Simulation summary

rVV10 run on CuI (Cmme) finished: volume = 30.8 Å3/atom; vs expt.: CuI (F-43m): volume = 27.74 Å³/atom (diffraction)
HSE06 hybrid DFT run on MgGa₂SeSTe₂ (P1) finished: formation energy per atom = -0.77 eV atom⁻¹
r²SCAN+D3(BJ)-ATM run on KBr₂ (R3̄m) finished: calculated direct band gap = 2.167 eV
DFT (PBEsol) run on La₄SeO₃ (Pm3̄m) finished: longitudinal wave speed c_L in a polycrystal = 5.112 km s⁻¹, speed of sound (shear waves, polycrystal) = 2.851 km s⁻¹, Debye temperature from elastic constants = 349.2 K
r2SCAN meta-GGA run on Al6WO12 (R-3), at 6 GPa finished: min. optical phonon freq. at Γ (imag. as negative) = 197.9 cm⁻¹, average ε_∞ = 3.920, static refractive index n(0) averaged over directions = 1.980, birefringence (n_e − n_o) = -0.036
DFT (PBEsol) run on ordered Cd₀.₅Mg₀.₅Se₀.₅Te₀.₅ (I2₁2₁2₁) (remark: doubtful) finished: average ε_∞ = 6.531, lattice thermal conductivity (κ_xx + κ_yy + κ_zz)/3 at 300 K = 3.500 W/mK, average lattice thermal conductivity of the isotopically pure crystal at 300 K = 3.565 W/mK, static refractive index n(0) averaged over directions = 2.555
r2SCAN meta-GGA run on ordered Cs₁.₅Rb₀.₅PdTe₂ (C2) finished: mean Cs–neighbor distance (17 nearest neighbors) = 4.256 angstrom, mean Rb–neighbor distance (17 nearest neighbors) = 4.250 angstrom
MACE-MPA-0 (machine-learned potential) run on Ti4AuAg (P4/mmm) finished: elastic constant C44 = 76.77 GPa, Poisson's ratio ν_H in the Hill approximation = 0.339, longitudinal wave speed c_L in a polycrystal = 4.861 km s⁻¹, speed of sound (shear waves, polycrystal) = 2.397 km s⁻¹, Debye temperature from elastic constants = 310.6 K
SevenNet-l3i5+D3(BJ) (machine-learned potential) run on SiSe₂ (Ibam), at 6 GPa (remark: doubtful: it relaxed to a cell whose proportions differ from the given one's by over 8%) finished: min. optical phonon freq. at Γ (imag. as negative) = 60.84 cm⁻¹
HSE06 hybrid DFT run on ordered Hg₀.₅Zn₀.₅Te (Pmc2₁) finished: calculated band-gap energy = 0.97 eV
EV93 run on Ba2CaSrNb2O9 (P-3m1) finished: CBM effective mass = 0.97 m₀
DFT (PBEsol) run on In4AlN4As (Imm2) finished: min. optical phonon freq. at Γ (imag. as negative) = 54.59 cm⁻¹